Computed values

formula & symmetry & method & remark & formation energy per atom [eV per atom] & lab value \\
\hline
SnPdSb2 & R3m & PET-OMat-S (machine-learned potential) & - & -0.06 & - \\
MnAuSb & I-4m2 & SCAN & doubtful: it includes the strain energy of another functional's geometry & -0.31 & - \\
Ta2O5 & I4/mmm & GGA-PBEsol & doubtful: it includes the strain energy of another functional's geometry & -2.74 & Ta2O5 (phase not stated): formation enthalpy -2090.9 kJ/mol (298 K) \\
TiSi5C6 & P3m1 & optB88-vdW & doubtful: it includes the strain energy of another functional's geometry & -0.29 & - \\
Zr2SrBaO6 & P4/mmm & SevenNet-l3i5+D3(BJ) (machine-learned potential) & - & -3.30 & - \\
ZrMg2SiO6 & R3 & SevenNet-0+D3(BJ) (machine-learned potential) & - & -2.95 & - \\
AuK5PSb & P63mc & GGA-PBE & doubtful: it includes the strain energy of another functional's geometry & -0.46 & - \\
Co2Rh & P-3m1 & vdW-DF-cx & - & 0.09 & - \\
Ga4NAsSb2 & R3m & GGA-PBE & doubtful: it includes the strain energy of another functional's geometry & 0.08 & - \\
beta-ThAs2 & - & PET-OMat-S (machine-learned potential) & - & -1.04 & - \\
TaK3O8 & I-42m & DFT-LDA & - & -1.74 & - \\
Sn2Al2MnRe & P-4m2 & GGA-PBE & doubtful: it includes the strain energy of another functional's geometry & 0.00 & - \\
Ga6Sb5As & P3m1 & MACE-MPA-0 (machine-learned potential) & - & -0.18 & - \\
Co4SiGe3 & Pm & DFT-LDA & - & -0.35 & - \\
In2Ga2SeTe3 & Fmm2 & BLYP & doubtful: it includes the strain energy of another functional's geometry & -0.36 & - \\
Nb5Si3 & I4/mcm & GGA-PBE & - & -0.69 & formation enthalpy -516.8 kJ/mol (powder, 298 K, direct synthesis calorimetry) \\
Ru2MoZrN2 & P4mm & DFT-LDA & - & -0.03 & - \\
Fe6MgO8 & Fm-3m & PBE+U & - & -1.59 & - \\
GaAlCr2O6 & R3 & r²SCAN & not the ground state; doubtful: it includes the strain energy of another functional's geometry & -2.55 & - \\
AlBNP & P-6m2 & PBE+D3 & - & -0.53 & - \\
InBe3PAs2 & P-6m2 & MACE-MPA-0 (machine-learned potential) & - & -0.05 & - \\
AlInP2 & P3m1 & optB88-vdW & doubtful: it includes the strain energy of another functional's geometry & -0.45 & - \\
Ca4BaSi3 & P4/mmm & GGA-PBEsol & doubtful: it includes the strain energy of another functional's geometry & -0.40 & - \\
Li2Si2O5 & Ccc2 & SevenNet-0+D3(BJ) (machine-learned potential) & - & -2.71 & formation enthalpy -2560 kJ/mol (powder, 298.15 K, hydrofluoric acid solution calorimetry) \\